DFT results

Within HSE06 with spin-orbit coupling where it matters, over all directions, 1T-PtS2 (space group P-3m1) is found to have an electron band mass of 0.38 m0.

VCoB3 (space group Cmcm, No. 63) was studied in r²SCAN, where its maximum on-site magnetic moment equals 1.17 Bohr magnetons, its magnetic polarization J equals 0.00 T, its abs(P(E_F)) equals 0.00 % and its energy by which FM order is favored over the best competing order equals -57 meV per magnetic atom.

HfTi2O (space group Cmmm) was studied in r²SCAN, where its mass density equals 8.31 g/cm³, its energy above the lowest-energy combination of other phases equals -45 meV/atom, its cohesive energy E_c equals 6.20 eV atom⁻¹ and its density of states at the Fermi level equals 0.48 per eV per atom.

Within r2SCANh, NaNb3O5F6 (space group C2/c, No. 15) is found to have a net magnetic moment μ of 0.0 μB per atom.

CoBO3 (space group P-31c) was studied in Boltzmann equation in r2SCAN, where its relative coherence contribution to the lattice thermal conductivity at room temperature (BTE, r2SCAN) equals 0.98 %, its lattice thermal conductivity anisotropy ratio κ_max/κ_min at room temperature (BTE, r2SCAN) equals 1.16, its r2SCAN phonon thermal conductivity κ_ph in the direction of poorest heat conduction at room temperature equals 46.7 W/(m K), its r2SCAN BTE mode-averaged phonon linewidth normalized by frequency at room temperature equals 0.49 % and its orientation-averaged phonon thermal conductivity at room temperature from r²SCAN Boltzmann transport calculations equals 51.85 W/(m K).

Within r²SCAN, Sr2AgHg2V3O12 (space group I41/acd, No. 142) is found to have a net magnetic moment μ of 0.0 μB per atom.

Within r2SCAN+U, the (001) surface of SrSeF (space group C2/m) is found to have a VBM depth below vacuum of 6.2 eV.

Be7SiN6 (space group Pmm2, No. 25) was studied in r²SCAN, where its mass density equals 2.89 g/cm³, its energy above the lowest-energy combination of other phases equals 91 meV/atom and its cohesive energy E_c equals 5.46 eV atom⁻¹.

Within r2SCAN+rVV10, RbKPt(011) (space group Pnma, No. 62) is found to have a γ_surf of 0.4 J m⁻².

Within r²SCAN, LiAlW4Si7N16 (space group R3m, No. 160) is found to have a formation energy from the elements of -1.1 eV atom⁻¹.

Within r²SCAN, Y3As2Se (space group Immm) is found to have a formation energy from the elements of -2.0 eV atom⁻¹.

Bi2CoMnO6 (space group P21/c, No. 14) was studied in r2SCAN+U, where its DOS effective mass of electrons m_de equals 0.51 m0, its m*_DOS,h equals 2.37 m0, its smallest splitting between the lowest and next conduction bands near the conduction band minimum equals 0.00 eV, its minimum directional electron effective mass equals 0.61 m0, its heaviest principal electron mass equals 0.96 m0 and its energy separation between the CBM and the opposite-spin conduction band edge equals 1.05 eV.

Within Boltzmann equation in PET-MAD, on a structure that the potential relaxed and DFT didn't, CaMg2Ta6O11 (space group P-3m1, No. 164) (temperature: 300) is found to have a wave-like tunneling fraction of κ_L at room temperature from the Boltzmann transport equation with a machine learning potential of 2.12 %, a 4-phonon scattering normalised by total scattering for heat-transporting modes at room temperature (phonon Boltzmann equation, MLFF) of 2.3 %, a κ-weighted median phonon MFP (MLIP, BTE, 300 K) of 78.1 nm, a 300 K lattice thermal conductivity (LTC) along a from the Peierls–Boltzmann equation using a machine-learned potential of 11.13 W/(m K), a lattice thermal conductivity along the b axis at room temperature from the Boltzmann transport equation with a machine-learning potential of 11.13 W/(m K) and a κ_ph ∥ c (300 K, BTE, ML potential) of 9.77 W/(m K).

Within HSE06, on the structure from r2SCAN, La2Ti4O11 (space group P31c, No. 159) is found to have an ε_∞ (HSE06) of 5.57.

pyrite-type MgTe2 was studied in r²SCAN, where its net magnetic moment μ equals 0.0 μB per atom.

half-Heusler LaPdBi was studied in r²SCAN, where its net magnetic moment μ equals 0.0 μB per atom.

GaRuO4 (space group Cmmm) was studied in r²SCAN, where its mass density equals 6.24 g/cm³, its energy above the lowest-energy combination of other phases equals 22 meV/atom and its cohesive energy E_c equals 4.87 eV atom⁻¹.

ordered Sn0.2Si0.8 (space group Cmcm, No. 63) was studied in r²SCAN, where its compression modulus equals 79 GPa.

ScRh2Ga9(103) (space group I4/m, No. 87) was studied in r²SCAN (remark: perhaps lowered by a distortion), where its γ_surf equals 0.9 J m⁻².

ScGeSbTe4 (space group Pnma, No. 62) was studied in HSE, where its computed E_g^dir equals 0.69 eV.

SrPtTeO6 (space group P312, No. 149) was studied in HSE, where its computed electronic band gap equals 4.1 eV.

Na4ZnO3 (space group Cc, No. 9) was studied in r²SCAN (remark: without LO-TO splitting), where its highest phonon wavenumber at q = 0 (without LO–TO splitting) equals 555 cm⁻¹.

Y2WO6 (space group P2/c, No. 13) was studied in r2SCAN+rVV10, where its V/N equals 12 A^3/atom. Measurements on Y2WO6 (P212121) find a volume of 13.01 Å³/atom (diffraction).

Al3Si5As3 (space group R3m, No. 160) was studied in r²SCAN, where its mass density equals 3.11 g/cm³, its energy above the lowest-energy combination of other phases equals 39 meV/atom, its cohesive energy E_c equals 4.19 eV atom⁻¹ and its density of states at the Fermi level equals 0.06 per eV per atom.